Formula	lab value	Method	Electronic permittivity by r2SCAN
CrVO4-type AlPO4	AlPO4 (P3221): electronic permittivity = 2.32 (in the basal plane, optical value quoted from Weber's handbook)	r²SCAN	2.68